Mo3VS7Se (space group P3m1)
functional: r2SCAN meta-GGA
magnetic moment: 0.08 μ_B/atom

Cs₂SeBr₃I₃ (space group R3m, #160)
functional: SevenNet-l3i5 (machine-learned potential)
remark: without LO-TO splitting
ω_max(Γ): 186 cm^-1

Zr₂Au (space group I4/mmm, #139), at the lattice parameters of CuZr₂
functional: RPBE
⟨vF⟩: 4.512 10⁵ m/s

YBCO (YBa2Cu3O7)
functional: revTPSS
remark: doubtful: it includes the strain energy of another functional's geometry
E_f: -1.82 eV/atom
lab value: formation enthalpy -2660 kJ/mol (solution calorimetry)

Cd₅S₄Se (space group Cm, #8)
functional: HSE06@PBE
calculated Eg^dir: 1.796 eV

CuPt-ordered Ga₂PAs
functional: vdW-DF-cx
remark: doubtful: it includes the strain energy of another functional's geometry
ΔE relative to the P4̄m2 configuration: 1.795 meV/atom

Zr2N2S (space group P63/mmc), -3% uniaxial strain along [1-100]
functional: r2SCAN meta-GGA
minimum optical phonon frequency ω_min at the Γ point (imaginary modes negative): 65.85 cm^-1
average ε∞: 8.637
directionally averaged long-wavelength refractive index: 2.939

Mo4S5Se3 (space group P3m1), +1.2% biaxial strain in the (0001) plane
functional: optB88-vdW
remark: doubtful: the gap is so narrow that the bands may be inverted
me*: 0.84 m_e

Si₂GeSn (space group P4̄m2, #115), (001)-plane biaxial strain: -2%
functional: DFT (PBEsol)
remark: without LO-TO splitting
ω_max(Γ): 385 cm^-1

CrMnTb₂C₄ (space group Pmmn, #59)
functional: DFT (PBE)
mean atomic volume: 12.1 Å³ per atom

FeSb (space group P63/mmc)
functional: DFT (PBEsol)
remark: not the ground state
density of electronic states g(E) within roughly 0.2 eV on either side of the Fermi level: 0.872 states/eV per atom
⟨vF⟩: 3.312 10⁵ m/s
spin polarisation in the vicinity of the Fermi level: -38.93 %
maximum site-projected spin moment: 1.223 μ_B

Mn₂Ba₃Se₈ (space group R3̄m, #166)
functional: DFT (PBE)
density of electronic states g(E) within roughly 0.4 eV on either side of the Fermi level: 0.414 states/eV per atom
spin polarisation in the vicinity of the Fermi level: 82.84 %
maximum site-projected spin moment: 2.264 μ_B

SnGe (space group P63mc)
functional: PET-MAD-S 1.6 (machine-learned potential)
mean atomic volume: 29.1 Å³ per atom

NiAs-type MnSe, (0001)-plane biaxial strain: +2%
functional: DFT (PBEsol)
maximum site-projected spin moment: 3.878 μ_B
E(ε) − E(0): 4.277 meV/atom
avg. in-plane stress (+ = tension): 1.964 GPa

hexagonal LiIO₃, (0001)-plane biaxial strain: +2%
functional: DFT (PBE)
E(ε) − E(0): 2.652 meV/atom
avg. in-plane stress (+ = tension): 1.821 GPa

LiHN₂O₆ (space group R32, #155)
functional: r2SCAN meta-GGA
remark: doubtful
density of electronic states g(E) within roughly 0.2 eV on either side of the Fermi level: 0.363 states/eV per atom

PdIr₂ (space group I4/mmm, #139), (001)-plane biaxial strain: -0.8%
functional: DFT-LDA
density of electronic states g(E) within roughly 0.2 eV on either side of the Fermi level: 1.244 states/eV per atom
⟨vF⟩: 4.169 10⁵ m/s

GeSSe (space group P21/m)
functional: DFT-LDA
Hill-averaged shear modulus GH: 25.55 GPa
aggregate Young's modulus Y (VRH): 65.21 GPa
isotropic Poisson ratio (VRH): 0.276

Ru3Ir (space group Pmm2)
functional: PET-OMat-S (machine-learned potential)
E_f: -0.04 eV/atom

Cu₃Ni₂ (space group C2/m, #12), (001)-plane biaxial strain: -1.5%
functional: r2SCAN meta-GGA
mean atomic volume: 10.8 Å³ per atom

Bi₂Sb₂S₃Se₃ (space group R3m, #160), under uniaxial strain of +1.5% in the [11̄00] direction
functional: revPBE+D3
mean atomic volume: 26.7 Å³ per atom

Ga5P4As (space group R3m)
functional: PET-OMAD-S (machine-learned potential)
bulk modulus B0: 75 GPa

BaS (space group P63/mmc), started as wurtzite
functional: PET-OMAD-S (machine-learned potential)
energy relative to the rock-salt phase: 123.7 meV/atom

TiZrSr₂O₆ (space group P4/mmm, #123), at 5 GPa
functional: DFT-LDA
me*: 0.52 m_e

GeS, 2D sheet
functional: MS2
remark: without LO-TO splitting
ω_max(Γ): 359 cm^-1

Ni₄Pt₂PdCo (space group Pmmm, #47)
functional: DFT-LDA
density of electronic states g(E) within roughly 0.2 eV on either side of the Fermi level: 1.485 states/eV per atom
spin polarisation in the vicinity of the Fermi level: -45.09 %
maximum site-projected spin moment: 1.677 μ_B

ZrHfS₄ (space group P3̄m1, #164), (0001)-plane biaxial strain: +1.6%
functional: PBE+D3(BJ)
calculated Eg^dir: 1.308 eV

Nb₃TaN₄ (space group P6̄m2, #187), under uniaxial strain of +1.5% in the [0001] direction
functional: DFT (PBE)
density of electronic states g(E) within roughly 0.2 eV on either side of the Fermi level: 0.083 states/eV per atom

Al₂In₄N₅P (space group Cm, #8), (001)-plane biaxial strain: +3.6%
functional: DFT (PBEsol)
unit-cell parameter a: 18.97 Å
lattice constant b: 3.534 Å
lattice constant c: 5.632 Å
D_calc: 5.407 g/cm3
⟨dNN⟩: 2.100 Å
distance from indium to the closest atom in its first coordination shell: 2.140 Å

PtPdGeSi (space group Pm, #6), at 2.5 GPa
functional: DFT (PBEsol)
total density of states (TDOS) at EF: 0.252 states/eV per atom

CdMnTi2O6 (space group R3)
functional: SevenNet-0 (machine-learned potential)
remark: without LO-TO splitting
ω_max(Γ): 645 cm^-1

Na3AsSe3 (space group P213), -2.4% biaxial strain in the (001) plane
functional: DFT (PBEsol)
D_calc: 3.808 g/cm3
⟨dNN⟩: 2.634 Å
distance from selenium to the closest atom in its first coordination shell: 2.418 Å
longest center-to-vertex distance in the Se coordination polyhedron: 2.420 Å
relative change in the (001) interplanar spacing: 2.067 %